Calculated properties

With r2SCAN+rVV10, we obtain for monoclinic SiCl3 (C2/m) a formation energy of -1.38 eV per atom.
Calculations on rhombohedral Ba3MgIrO6 (R-3c) with r²SCAN yield a formation energy of -2.43 eV per atom.
Calculations on α-LiNH2 (I-4) with r²SCAN yield a formation energy of -0.56 eV per atom. Experimentally, it has a formation enthalpy of -179.5 kJ/mol (powder, 298.15 K, National Bureau of Standards selected thermochemical value).
With r²SCAN, we obtain for rhombohedral CoAl2Cr3S8 (R3m) a formation energy of -1.07 eV per atom.